Calculated properties

DFT-HSE06 gives cubic NO2 in Im-3, cubic a calculated bandgap energy of 4.5 eV. r2SCAN+rVV10 gives triclinic ReBe2O5F in P-1, triclinic a calculated bandgap energy of 4.1 eV. DFT-r2SCAN gives orthorhombic BaRb4S3 in Imm2, orthorhombic a calculated bandgap energy of 2.4 eV. r2SCAN+D3 predicts that (NHCl2)(Cl2) in C2/m has a calculated bandgap energy of 2.6 eV. DFT-r2SCAN predicts that tetragonal LaOBr in P4/nmm, tetragonal has a calculated bandgap energy of 4.3 eV. As measured, it has an optical gap of 5.35 eV (powder, diffuse reflectance edge). DD-r2SCANH gives MgSO4 in I-4 a calculated bandgap energy of 11.1 eV. DFT-HSE06 predicts that orthorhombic HfCs2O3 in Cmcm, orthorhombic has a calculated bandgap energy of 5.4 eV. r2SCAN+U gives rhombohedral InBi3O6 in R3, rhombohedral a calculated bandgap energy of 2.4 eV. DD-r2SCANH with spin-orbit coupling gives trigonal Lu2TeO6 in P321, trigonal a calculated bandgap energy of 6.5 eV. optB86b-vdW predicts that orthorhombic PtCs2Te2 in Cmcm, orthorhombic has a calculated bandgap energy of 0.3 eV. DFT-HSE06 predicts that orthorhombic Pt3Cs2S4 in Fmmm, orthorhombic has a calculated bandgap energy of 2.7 eV. DFT-r2SCAN predicts that cubic IrV6Si in Pm-3, cubic has a calculated bandgap energy of 0.0 eV. DFT-r2SCAN predicts that rhombohedral LuLaSe2 in R-3m, rhombohedral has a calculated bandgap energy of 0.0 eV. r2SCANh gives orthorhombic LuO2H in Pnma, orthorhombic a calculated bandgap energy of 5.7 eV. DFT-HSE06 predicts that cubic PdCaSr in F-43m, cubic has a calculated bandgap energy of 0.0 eV. DFT-PBE gives Ti3Te in Pm-3n a calculated bandgap energy of 0.0 eV. r2SCANh predicts that orthorhombic TaBiO4 in Cmc2_1, orthorhombic has a calculated bandgap energy of 4.0 eV. In experiments on TaBiO4 (phase not stated), the band gap is 2.7 eV. DFT-HSE06 gives cubic CuRb2SbCl6 in Fm-3m, cubic a calculated bandgap energy of 1.6 eV. DFT-HSE06 predicts that KAgO in Cmcm has a calculated bandgap energy of 2.1 eV. DFT-HSE06 gives rhombohedral InBiSe3 in R3m, rhombohedral a calculated bandgap energy of 1.2 eV. Measurements on InBiSe3 (alloy, R-3m) find a band gap of 0.85 eV (film, optical). DFT-r2SCAN gives Sc2Pt3Ge in P63/mmc a calculated bandgap energy of 0.0 eV. DFT-HSE06 predicts that AgCuO2 in C2/m has a calculated bandgap energy of 0.9 eV. DFT-r2SCAN predicts that tetragonal Sn3Ni2Ac12 in I4/mmm, tetragonal has a calculated bandgap energy of 0.0 eV. DFT-HSE06 predicts that cubic BiOF in F-43m, cubic has a calculated bandgap energy of 3.6 eV. Measurements on BiOF (P4/nmm) find a band gap of 3.4 eV. DFT-PBE predicts that antiperovskite InTi3N has a calculated bandgap energy of 0.0 eV. GW (G0W0 from r2SCAN) predicts that monoclinic BeLiN in P2_1/c, monoclinic has a calculated bandgap energy of 4.7 eV. an optimally tuned hybrid gives SD-Li2PO2N a calculated bandgap energy of 9.2 eV. DFT-HSE06 predicts that monoclinic LaSI in P2_1/c, monoclinic has a calculated bandgap energy of 3.2 eV. DFT-PBE predicts that monoclinic HfCs2Te3 in C2/c, monoclinic (without spin polarization) has a calculated bandgap energy of 1.1 eV. DD-r2SCANH with spin-orbit coupling gives CsH2AsO4 in Fdd2 a calculated bandgap energy of 8.7 eV. DFT-HSE06 predicts that tetragonal Cd3Tl2Te4 in P4_2/nnm, tetragonal has a calculated bandgap energy of 1.0 eV. DFT-r2SCAN predicts that BaTe in F-43m has a calculated bandgap energy of 2.9 eV.